Calculated properties

formula, space group, case, theory, remark, calculated energy band gap [eV], measured
CdMgO4Zn2, No. 156, (0001) in-plane biaxial strain of -1.5%, HSE06@PBE, -, 1.8, -
rock-salt SeSr, No. 225, pressurized to 1 GPa, DFT (r2SCAN), -, 2.6, "SeSr (NaCl type, Fm-3m) at ambient pressure: band gap = 3.81 eV (single crystal, 2 K, indirect, X conduction band to Gamma valence band)"
B4CoFe3, No. 6, +2% uniaxial deformation along [001], DFT (r2SCAN), -, 0.0, -
D019 SnTi3, No. 194, pressurized to 12 GPa, WC, -, 0.0, -
Al2AsIn2P3, No. 38, -, HSE06@PBE, -, 1.9, -
CoF4Mg, No. 65, -, hybrid DFT (HSE06), -, 5.0, -
AlInSb2, No. 115, -, PBE0, -, 1.9, -
Hg4MgSeTe4, No. 82, -, r2SCANh, -, 0.5, -
AsI2InPb, No. 187, using the YPbAsI2 cell parameters, optB88-vdW, -, 0.0, -
BaTiO3, Amm2, +1% biaxial strain in the (001) plane, HSE03, -, 3.5, "unstrained BaTiO3 (tetragonal, P4mm): band gap = 3.3 eV"
Ba4MgZnAs4, I222, -1.5% biaxial strain in the (001) plane, PBE+D4, -, 0.7, -
AsGa2Sb, No. 156, -, PBEsol0, "doubtful: the run may have ended in a false, metastable or unconverged electronic or spin state", 0.7, "GaAs0.5Sb0.5 (alloy, F-43m): band gap = 0.81 eV"
As2Zn3, No. 206, "(001) in-plane biaxial strain of +2%, no out-of-plane cell relaxation", B3LYP, "doubtful: the step to a band edge, which was taken from another method's bands, may not hold here", 0.9, unstrained As2Zn3 (tetragonal): band gap = 0.93 eV (300 K)
KLaO6Sn2, No. 38, "(010) in-plane biaxial strain of +2%, no out-of-plane cell relaxation", HSE06@PBE, -, 2.2, -
YAl2GaO6, R3, -, GW (G0W0 from PBE), -, 6.3, -
B2NSb, No. 115, -, HSE03, -, 0.0, -
Ba2HfO6Zr, No. 123, -1.5% uniaxial deformation along [110], TPSS, -, 3.4, -
cubic perovskite PbSnO3, Pm-3m, -, GW (G0W0 from PBE), -, 2.6, "PbSnO3 (Fd-3m): band gap = 2.8 eV (powder, UV-vis diffuse reflectance)"
Co4Ir2NbW, No. 38, -, DFT-PBEsol, -, 0.0, -
O8SiSn3, No. 10, using the Sn3GeO8 cell parameters, HSE06@PBE, -, 2.4, -
Mo2SSe3, -, 2D form, DFT (r2SCAN), -, 1.7, -
Cu2HfSc, No. 123, +1% uniaxial deformation along [100], DFT-PBE, -, 0.0, -
tetragonal Si2W, -, (001) in-plane biaxial strain of -0.5%, DFT-PBEsol, -, 0.0, "Si2W (hexagonal, P6222): band gap = 0.4 eV (film, resistivity vs temperature)"
Al, Fm-3m, -1% biaxial strain in the (001) plane, DFT-PBE, -, 0.0, "unstrained Al (Fm-3m): band gap = 0 eV (a metal, no gap)"